cubic Fe$_{3}$O$_{4}$ was studied in LDA (remark: not the ground state), where its density of states within about 0.4 eV of the Fermi level equals 1.046 states/eV per atom, its spin polarisation near the Fermi level equals -26.15 % and its largest spin moment on one atom equals 3.457 μB. Measurements on Fe3O4 (Fd-3m) find an ordered moment of 3.82 μB (single crystal, for Fe, 298 K, A (tetrahedral) site, 1.2% Ti, room temperature uncertain).

Within PBE, La$_{3}$Ni$_{2}$Ge$_{3}$ [Cmcm, orthorhombic] is found to have a lattice constant a of 4.271 Å, a lattice constant b of 11.20 Å and a lattice constant c of 14.76 Å.

InGaZnO4 [R3m] (+1.5% biaxial strain in the (0001) plane) was studied in r2SCAN, where its volume equals 11.8 Å³ per atom.

Within optB88-vdW, Pb2Si6C7Ge [P3m1] (on the lattice of Sn2Si6C7Ge) is found to have a density of states within about 0.4 eV of the Fermi level of 0.147 states/eV per atom.

Within LDA, NbReS$_{2}$Se$_{2}$ [P-6m2, hexagonal] is found to have a density of states within about 0.2 eV of the Fermi level of 0.705 states/eV per atom.

Within MACE-MPA-0 (machine-learned potential), Ti$_{2}$W$_{2}$Cu [Cm, monoclinic] (remark: without LO-TO splitting) is found to have a highest zone-center phonon of 237 cm⁻¹.

Within PBEsol, ordered In$_{0.5}$Al$_{0.5}$P$_{0.5}$As$_{0.5}$ [P3m1, trigonal] is found to have a formation energy of -0.31 eV per atom.

Co2Ag2In3Al3 [Pm] (-3% biaxial strain in the (001) plane) was studied in PBEsol (remark: doubtful), where its density of states within about 0.2 eV of the Fermi level equals 0.338 states/eV per atom and its energy relative to the unstrained cell equals 15.04 meV/atom.

Within PBEsol, TaWC$_{2}$ [R-3m, rhombohedral] is found to have a density of states within about 0.4 eV of the Fermi level of 0.406 states/eV per atom.

TiSiO$_{4}$ [P2, monoclinic] was studied in HSEsol, where its theoretical band gap equals 5.49 eV.

Ge3SiO8 [Cmmm] was studied in PBE, where its hole mass (harmonic mean over directions) equals 1.342 m_e.

Within PBE, Nb$_{4}$V$_{2}$BC$_{4}$ [C2/m, monoclinic] is found to have a volume of 11.8 Å³ per atom.

Within PBE, Ag2InNbO5 [P4mm] is found to have a volume of 15.0 Å³ per atom.

Si$_{2}$N$_{2}$O [Cmc2$_{1}$, orthorhombic] was studied in PET-OMat-S (machine-learned potential), where its volume equals 12.2 Å³ per atom. As measured, Si2N2O (Cmc21) has a volume of 11.81 Å³/atom (diffraction).

Within PBEsol, rocksalt HfC [Fm-3m, cubic] ((001)-plane biaxial strain: -3%) is found to have a theoretical band gap of 0.00 eV.

CaLaCr$_{3}$O$_{7}$ [P2$_{1}$, monoclinic] was studied in r2SCAN, where its largest spin moment on one atom equals 2.820 μB.